Computed values

| formula | space group | theory | V/N [Å³ per atom] | expt. |
|---|---|---|---|---|
| Ti2Ga | No. 194 | r²SCAN+rVV10 | 16.0 | volume 16.15 Å³/atom (diffraction) |
| HoAu2 | No. 139 | r²SCANh | 20.3 | volume 20.15 Å³/atom (diffraction) |
| fluorite-type lanthanum dihydride | No. 225 | r²SCANh | 15.2 | volume 15.17 Å³/atom (diffraction) |
| A15 Mo3Ga | No. 223 | vdW-DF2 | 16.3 | volume 15.11 Å³/atom (300 K, diffraction) |
| orthorhombic indium vanadate | - | PBE+U | 14.2 | volume 13.53 Å³/atom (diffraction) |
| MoPt2-type VPt2 | No. 71 | PBEsol | 14.2 | volume 14.39 Å³/atom (diffraction) |
| hcp Ho | P63/mmc | PBEsol | 29.6 | volume 31.12 Å³/atom (diffraction) |
| AsSeI | P21/c | HSEsol | 30.1 | volume 30.09 Å³/atom (diffraction) |
| Nb5Ga3 | No. 140 | rVV10 | 17.3 | volume 16.78 Å³/atom (diffraction) |
| MoSi2-type Hf2Cu | - | PBEsol | 18.1 | volume 18.64 Å³/atom (diffraction) |
| L10 FePt | P4/mmm | r2SCAN | 13.9 | volume 13.80 Å³/atom (diffraction) |
| palladium | No. 225 | r²SCANh | 14.9 | volume 14.71 Å³/atom (diffraction) |
| Pd2Ga | No. 62 | MS2 | 14.3 | volume 14.54 Å³/atom (diffraction) |
| tellurium tetrachloride | No. 15 | SCAN | 30.9 | volume 30.23 Å³/atom (diffraction) |
| B2 YIr | - | MS2 | 19.7 | volume 19.65 Å³/atom (diffraction) |
| Na7Co2O6 | C2/c | r2SCAN | 14.0 | volume 14.47 Å³/atom (diffraction) |
| Ni2TiIn | No. 225 | RPBE | 14.8 | - |
| ScCl3 | R-3 | rVV10 | 25.6 | volume 26.11 Å³/atom (293 K, diffraction) |
| CeRhIn5 | No. 123 | revPBE+D3 | 22.9 | - |
| nickel orthosilicate | No. 227 | r²SCAN+U, at 300 K with vibrations | 9.4 | volume 9.30 Å³/atom (296 K, diffraction) |
| strontium peroxide | No. 139 | r²SCAN+D3 | 13.8 | volume 13.76 Å³/atom (diffraction) |
| YCd4O(BO3)3 | No. 8 | optB86b-vdW | 12.0 | volume 11.94 Å³/atom (293 K, diffraction) |
| C15 NbCo2 | - | PBE0 | 13.7 | volume 12.95 Å³/atom (diffraction) |
| Heusler Co2TiSn | Fm-3m | AM05 | 13.5 | volume 14.02 Å³/atom (diffraction) |